First-principles data

r²SCAN gives a (0001)-oriented V5Ge3C surface (No. 193) a γ_surf of 2.01 J/m^2.
r²SCAN predicts that the (101) surface of Zn2SnSe4 (I-42m) has an ionization potential (IP) of 6.11 eV.
r²SCAN predicts that a (001)-oriented RuCaO4 surface (No. 2) has an ionization potential (IP) of 5.92 eV.
Boltzmann equation in PET-MAD, on a structure that the potential relaxed and DFT didn't gives ZnS (No. 216) (temperature: 300) a direction-averaged lattice thermal conductivity at 300 K from the phonon BTE with a machine-learning interatomic potential of 43.45 W/m-K, a BTE-calculated κ_latt in the direction of easiest heat flow at 300 K (ML interatomic potential) of 43.45 W/m-K, a lattice thermal conductivity along the least conductive direction at 300 K (BTE, machine-learned potential) of 43.45 W/m-K, a lattice thermal conductivity anisotropy ratio κ_max/κ_min at 300 K (BTE, machine-learned potential) of 1.00, a directionally averaged lattice thermal conductivity κL of the isotopically pure crystal at 300 K from the phonon BTE with an ML potential of 49.45 W/m-K and a phonon ⟨Γ/ω⟩ at 300 K (MLIP, BTE) of 1.84 %. When it is measured, the thermal conductivity is 0.26 W/(cm K), or 26 W/(m K) (zincblende, 300 K).
r²SCAN predicts that Re3CsO6F10 (No. 2) has a K0 of 10 GPa.
PBEsol gives a (10-10)-oriented Sn2InCo3 surface (No. 191) an electron work function of 4.34 eV.
Boltzmann equation in r2SCAN+rVV10 predicts that Al2CuAgS4 (No. 121) has a proportion of κL due to wave-like phonon tunnelling at 300 K (Boltzmann equation, r2SCAN) of 4.54 %, a κL,max/κL,min (r2SCAN+vdW, 300 K) of 2.3, a vdW-corrected r2SCAN phonon thermal conductivity κph in the direction of poorest heat conduction at 300 K of 1.83 W/m-K, a mean relative phonon linewidth at 300 K (dispersion-corrected r2SCAN) of 3.1 % and a r2SCAN BTE lattice thermal conductivity at 300 K, averaged over x, y and z of 3.41 W/m-K.
r²SCAN predicts that the (210) surface of Heusler LiNi2Ge (Fm-3m) (no spin) has an electron work function of 3.85 eV.
r²SCAN gives GaPt5P (No. 123) a magnetic moment per atom of 0.00 Bohr magnetons per atom.
r²SCAN predicts that cubic BAs (No. 216) has a mean atomic volume of 13.7 A^3/atom. Experiment gives it a volume of 13.63 Å³/atom (diffraction).
phonons alone in r2SCAN, at 300 K predicts that AlPd2Ca2 (No. 15) has an electronic mean free path ℓ at T = 300 K from r²SCAN, with any spin–orbit coupling correction included of 18.7 nm and an intrinsic (phonon-limited) resistivity ρ at 300 K of 19.82 μΩ cm.
HSE06 predicts that InBiO2 (No. 194) (remark: without scattering by electrons; metallic, and in good metals electrons carry most of the heat; the lattice part leaves out scattering by electrons, so may be too high) has a κL along a at 300 K (HSE06, BTE) of 6.76 W/m-K, a HSE06 phonon thermal conductivity in the b direction at 300 K from Boltzmann transport theory of 6.76 W/m-K, a lattice thermal conductivity along the c axis at 300 K (BTE, HSE06) of 5.86 W/m-K, an isotopically pure mean κL at 300 K (HSE06, BTE) of 6.47 W/m-K and a HSE06 BTE lattice thermal conductivity κL in the best-conducting direction at 300 K of 6.76 W/m-K.
r²SCAN predicts that Ti5VFe4 (R-3m) (remark: the magnetic order is undecided) has a max. atomic moment of 1.94 Bohr magnetons, a magnetization of 0.24 T, an absolute spin polarisation at the Fermi level of 32 % and a ferromagnetic stabilization energy relative to the lowest competing magnetic order of 1 meV per magnetic atom.
r²SCAN predicts that AlRe (No. 129) has a mean atomic volume of 14.1 A^3/atom.
r2SCAN, of the electrons alone, at long wavelengths predicts that ordered GaSe0.5S0.5 (No. 164) has an optical birefringence of 0.339 and an index of refraction of 2.517.
full matrix elements in PBEsol, on HSE06's bands predicts that MgSnP2 (I-42d) has a μh from full matrix elements of 140 cm2/V·s.